r2SCAN+rVV10 gives Ag2CdSnTe2Se2 [Fmm2, no. 42] a magnetization M of 0.00 μ_B/atom.
r2SCAN gives Sc4P3S [I4/mmm, no. 139] a bulk modulus B of 105 GPa.
r2SCAN+rVV10 predicts that Mg3MoN4 [Pmn21] has a magnetization M of 0.00 μ_B/atom.
PBEsol gives the scandium ruthenium silicide ScRuSi [Pnma, no. 62] a G of 57 GPa and a tensile modulus of 153 GPa.
r2SCAN gives pseudocubic Si3P4 [P-43m, no. 215] (gap: own, wavelength: 589, thickness: 500) a theoretical absorption onset relative to the band gap of 0.22 eV, a theoretical Kane energy EP of the lowest direct interband transition of 0.06 eV, a RI at 589 nm of 3.63 and a birefringence value (Δn) at λ = 589 nm of 0.000.
HSE06 gives the erbium gallium sulfide Er3GaS6 [Cmc21, no. 36] (remark: 4f levels left out) a theoretical Eg^dir of 3.10 eV and a theoretical band gap with SOC of 3.07 eV. In experiments on Er3GaS6 (Cmc21), the band gap is 3.08 eV (powder, optical absorption edge).
r2SCAN+U predicts that NaV(HPO4)(PO4) [Pc, no. 7] has a volume per atom of 10.8 Å³ per atom.
r2SCAN+rVV10 predicts that the chalcopyrite CdSiSb2(100) surface has an E_surf of 0.67 J/m2.
r2SCAN predicts that the scandium hafnium germanide Sc2Hf3Ge4 [P21/c, no. 14] has a theoretical band-gap energy of 0.00 eV.
RPBE gives the La-Mg-Cu compound LaMgCu2 [P63/mmc, no. 194] (compare: mixture) a GGA-RPBE atomic volume of 21.87 Å³ per atom and a ΔEf (RPBE) of -0.196 eV/atom.
G0W0 from r2SCAN gives the strontium gallium oxide SrGa4O7 [C2/c, no. 15] (start: r²SCAN) a lowest direct r2SCAN+G0W0 bandgap of 5.30 eV and an offset of the smallest direct gap above the band gap in G0W0 starting from r2SCAN of 0.02 eV.
HSE06 gives the zirconium tin selenide ZrSnSe4 [P2/m, no. 10] a theoretical Eg^dir of 0.93 eV.
Boltzmann equation in r2SCAN+rVV10 gives ordered PbSe0.25S0.75 [R-3m, no. 166] a mean relative phonon linewidth at room temperature (BTE, r2SCAN) of 9.66 %.
PBEsol gives the vanadium gallium nitride V2GaN [P63/mmc, no. 194] a G of 113 GPa and a tensile modulus of 283 GPa.
r2SCAN+rVV10 gives a (110)-oriented surface of magnesium mercury zinc selenide MgHgZn2Se4 [I-42m, no. 121] an E_surf of 0.50 J/m2.
PBEsol gives B1 yttrium monoarsenide a volume per atom of 23.7 Å³ per atom. Measurements on it find a volume of 24.21 Å³/atom (diffraction).
r2SCAN+rVV10 predicts that the magnesium beryllium tin antimonide MgBeSn2Sb4 [I-4, no. 82] has a BTE-calculated LTC along the a axis at room temperature using r2SCAN of 11.30 W/m·K, a lattice thermal conductivity along the b axis at room temperature (BTE, r2SCAN) of 11.30 W/m·K, a κL,c(300 K) from DFT (r2SCAN) + phonon BTE of 10.06 W/m·K, a phonon MFP at 50% of cumulative κL at room temperature from the Boltzmann transport equation with r2SCAN of 321.1 nm, a directionally averaged lattice thermal conductivity κl at room temperature for a monoisotopic composition (Peierls–Boltzmann equation, r2SCAN) of 11.08 W/m·K and a fractional four-phonon contribution to the inverse lifetime of heat-carrying phonons at room temperature from Boltzmann transport theory at the r2SCAN level of 11.6 %.
r2SCAN+rVV10 predicts that Li2CaGeO4 [I-42m] has a crystal density of 3.71 g/cm³, a formation energy with respect to competing phases of -23 meV per atom and a cohesive energy per atom of 5.11 eV/atom.
r2SCAN+U gives the calcium copper oxide Ca3Cu2O5 [Immm, no. 71] a mean free path at which the normalized cumulative κph reaches 0.5 at room temperature in r²SCAN+U BTE calculations of 10.8 nm and a 4-phonon to total scattering rate ratio τ_4ph⁻¹/τ_tot⁻¹ for heat-carrying modes (phonon BTE, r2SCAN+U, 300 K) of 11.4 %.
AMSET without the carriers' screening of phonons (r2SCAN's bands fitted to HSE06's, with spin-orbit coupling) predicts that B3 magnesium telluride has a fraction of hole scattering due to polar phonons in the pure crystal at 600 K of 91 %, an AMSET peak σS² along the most favorable axis divided by σS² along the least favorable axis at equal p-type doping and 600 K of 1.0, a maximum p-type power factor along the best axis at 600 K from AMSET of 8.4 μW/(cm K²), a p-type conductivity at p = 10¹⁹ cm⁻³ and 600 K (AMSET) of 11 S/cm and a μp from AMSET at 600 K and 10¹⁹ holes/cm³ of 7 cm²/(V s).
r2SCAN gives orthorhombic perovskite calcium titanium trioxide a BTE-calculated LTC along the a axis at room temperature using r2SCAN of 3.46 W/m·K, a lattice thermal conductivity along the b axis at room temperature (BTE, r2SCAN) of 3.10 W/m·K, a κL,c(300 K) from DFT (r2SCAN) + phonon BTE of 3.09 W/m·K, a phonon MFP at 50% of cumulative κL at room temperature from the Boltzmann transport equation with r2SCAN of 1.6 nm, a directionally averaged lattice thermal conductivity κl at room temperature for a monoisotopic composition (Peierls–Boltzmann equation, r2SCAN) of 3.24 W/m·K and a fractional four-phonon contribution to the inverse lifetime of heat-carrying phonons at room temperature from Boltzmann transport theory at the r2SCAN level of 19.3 %. Experimentally, it has a thermal conductivity of 4.39 W/(m K) (335.2 K) and a thermal conductivity of 4.7 W/(m K) (298 K).
r2SCAN+rVV10 gives the silver tantalum selenide Ag3TaSe4 [P-43m, no. 215] a wavenumber of the lowest optical phonon at the Γ point of 33 cm⁻¹, a highest Γ-point phonon frequency including LO–TO splitting of 255 cm⁻¹ and a reciprocal effective permittivity for polarons (1/ε∞ − 1/ε0) of 0.0124.
HSE06 gives the dysprosium ruthenium telluride Dy5Ru2Te2 [Cmce, no. 64] (remark: 4f levels left out) a theoretical band-gap energy of 0.00 eV.
r2SCAN gives the Ca-Sn compound Ca5Sn2 [Cccm, no. 66] a magnetization M of 0.00 μ_B/atom.
r2SCAN gives double perovskite La2MgGeO6 a magnetization M of 0.00 μ_B/atom.
HSE06 with independent particles, at long wavelengths predicts that magnesium orthotellurate [R-3, no. 148] has a static-limit birefringence Δn(0) at the HSE06 independent-particle level of 0.004 and a static refractive index (HSE06, independent-particle approximation) of 1.73.
r2SCAN predicts that the yttrium gallium oxide Y4Ga2O [P21/m, no. 11] has a bulk modulus B of 62 GPa.
r2SCAN predicts that a (132)-oriented surface of titanium vanadium carbide Ti5VC3 [C2/m, no. 12] has an E_surf of 2.12 J/m2.
r2SCAN gives the sodium silver palladium selenide NaAgPdSe2 [C2/m, no. 12] a magnetization M of 0.00 μ_B/atom.
HSE06 gives the sodium magnesium tin sulfide Na2MgSnS4 [I-4, no. 82] a theoretical band-gap energy of 3.49 eV.
r2SCAN predicts that Sr5V3O13 [P63/m] has a crystal density of 4.07 g/cm³, a formation energy with respect to competing phases of 20 meV per atom and a cohesive energy per atom of 5.89 eV/atom.
r2SCAN predicts that the holmium titanium silicide HoTiSi [P4/nmm, no. 129] (remark: 4f moments left out) has a magnetization M of 0.16 μ_B/atom.